formula & space group & case & functional & remark & result & experimental value \\
\hline
ZrTi4HfN6 & P3m1 & - & PBEsol & - & formation energy -1.88 eV/atom & - \\
Pb2HfSe4 & I4/mmm & - & HSE06 & - & volume 29.0 Å³/atom & - \\
Ca$_{2}$InIO$_{6}$ & #146 & - & LAK & doubtful & mean electron effective mass 0.71 m_e & - \\
Nb5Mo & Cmmm & -3.6% uniaxial strain along [010], other dimensions held & HSE06 & - & calculated band gap 0.00 eV & - \\
Pb$_{3}$GeS$_{3}$Se & #47 & - & PBEsol & - & shear modulus (Hill average) 34.03 GPa; Young's modulus (Hill average) 85.93 GPa; Poisson's ratio (Hill average) 0.263; longitudinal speed of sound in a polycrystal 3.811 km/s; transverse speed of sound in a polycrystal 2.162 km/s; elastic Debye temperature 245.5 K & - \\
Nb3V2Cr & Cmmm & - & HSE06 & - & density of states within about 0.4 eV of the Fermi level 0.872 states/eV per atom; highest zone-centre vibration of the computed cell 280.2 cm⁻¹ & - \\
Al2CO & R-3m & - & PET-OMat-S (machine-learned potential) & - & bulk modulus 183 GPa & - \\
LiNbRhTl & #216 & - & PBEsol & - & elastic constant C44 79.22 GPa; Poisson's ratio (Hill average) 0.330; longitudinal speed of sound in a polycrystal 4.606 km/s; transverse speed of sound in a polycrystal 2.318 km/s; elastic Debye temperature 308.8 K & - \\
PtAu & #123 & 1 + 1 superlattice & v2-sregTM & - & density of states within about 0.4 eV of the Fermi level 0.934 states/eV per atom; Drude plasma energy (mean over directions) 6.935 eV; Drude plasma energy (in the basal plane) 7.150 eV; Drude plasma energy (along c) 6.483 eV; resistivity times mean free path, ρλ (mean over directions) 7.923 10⁻¹⁶ Ω m²; resistivity times mean free path, ρλ (in the basal plane) 7.254 10⁻¹⁶ Ω m² & - \\
K$_{6}$AgAuO$_{2}$ & #187 & - & AM05 & - & formation energy -0.62 eV/atom & - \\
PdGa$_{5}$ & #189 & - & PBEsol & doubtful & density of states within about 0.2 eV of the Fermi level 0.344 states/eV per atom & - \\
RhCu$_{4}$ & #87 & - & PBEsol & - & density of states within about 0.4 eV of the Fermi level 0.653 states/eV per atom; shear modulus (Hill average) 60.80 GPa; Young's modulus (Hill average) 164.7 GPa; elastic constant C11 256.1 GPa; elastic constant C12 145.3 GPa; elastic constant C13 165.6 GPa & - \\
AuAgCl$_{6}$ & #148 & -1.5% biaxial strain in the (0001) plane & CHGNet 0.3.0 (machine-learned potential) & without LO-TO splitting & highest zone-center phonon frequency 203 cm-1 & - \\
Ga$_{4}$P$_{2}$AsSb & #25 & - & PET-MAD-S 1.6+D3(BJ) (machine-learned potential) & - & volume 22.5 Å³/atom & - \\
Rb$_{2}$HfCl$_{2}$I$_{4}$ & #12 & - & MS0 & - & volume 39.4 Å³/atom & - \\
ZrSi$_{2}$O$_{6}$ & #162 & - & PBEsol & - & bulk modulus 257 GPa & - \\
AlGaO$_{2}$Cl$_{2}$ & #25 & - & r²SCAN+D3(BJ) & - & volume 15.3 Å³/atom & - \\
Zr2LiS4 & P2/m & on the lattice of Zr2InS4 & PBEsol & - & mean distance to the nearest neighbour 2.630 Å; mean distance from the Li site to its 10 nearest neighbours 3.334 Å & - \\
Y2Ga2Se & C2/m & - & HSE06 & - & calculated band gap 0.00 eV & - \\
CuYSn & #186 & - & OFR2 & - & formation energy -0.67 eV/atom & - \\
YSi$_{2}$TaO$_{8}$ & #119 & - & PBEsol & - & lowest optical phonon at the zone centre (negative if imaginary) 114.9 cm⁻¹; mean electronic relative permittivity 4.181; mean lattice thermal conductivity at 300 K 13.33 W/(m K); lattice thermal conductivity across the c axis at 300 K 12.56 W/(m K); lattice thermal conductivity along the c axis at 300 K 14.88 W/(m K); mean lattice thermal conductivity at 300 K with a single isotope of each element 13.35 W/(m K) & - \\
CdZnSeTe & #25 & +3% biaxial strain in the (001) plane & PBEsol on HSE06 bands with spin–orbit coupling & - & electron mobility at 300 K (mean over directions) 830.9 cm²/(V s); electron mobility at 300 K (in the strained plane, on average) 822.9 cm²/(V s); electron mobility at 300 K (normal to the strained plane) 846.9 cm²/(V s); hole mobility at 300 K (mean over directions) 89.82 cm²/(V s); hole mobility at 300 K (in the strained plane, on average) 100.9 cm²/(V s); hole mobility at 300 K (normal to the strained plane) 67.76 cm²/(V s) & - \\
ordered Zr$_{0.5}$Ti$_{0.5}$V$_{2}$ & #216 & - & HSE06 & - & formation energy 0.13 eV/atom & - \\
Ga$_{2}$AlN$_{3}$ & #156 & at 5 GPa & HSE06 & - & calculated band gap 3.82 eV & Ga2AlN3 (alloy, P63mc): band gap = 4.09 eV (film, photoluminescence peak) \\
LuOs$_{2}$Si$_{2}$ & #139 & - & LDA & - & volume 15.7 Å³/atom & - \\
HfPtGa & #187 & - & PBEsol & - & density of states within about 0.4 eV of the Fermi level 0.574 states/eV per atom; shear modulus (Hill average) 74.83 GPa; Young's modulus (Hill average) 195.8 GPa; elastic constant C11 329.8 GPa; elastic constant C12 151.6 GPa; elastic constant C13 117.3 GPa & - \\
Al4N3P & Pmm2 & - & HSE06 & without LO-TO splitting & highest zone-center phonon frequency 707 cm-1 & - \\
Na$_{3}$Ca$_{3}$P$_{2}$Sb & #189 & - & mBEEF & - & formation energy -0.88 eV/atom & - \\
CaAgMgSi$_{2}$ & #119 & on the lattice of CaAgZnSi2 & HSE06 & - & density of states within about 0.2 eV of the Fermi level 0.155 states/eV per atom & - \\
SrAl$_{2}$Te$_{4}$ & #97 & -2.25% biaxial strain in the (001) plane & MACE-MPA-0 (machine-learned potential) & - & volume 33.1 Å³/atom & - \\
CoNiAgIr & #25 & -0.5% uniaxial strain along [010] & vdW-DF-cx & - & density of states within about 0.2 eV of the Fermi level 1.430 states/eV per atom; mean Fermi velocity 1.966 10⁵ m/s; spin polarisation near the Fermi level -42.12 %; largest spin moment on one atom 1.618 μB & - \\
brownmillerite Sr2In2O5 & Ima2 & -1.2% biaxial strain in the (100) plane & LDA & - & calculated smallest direct gap 0.880 eV & - \\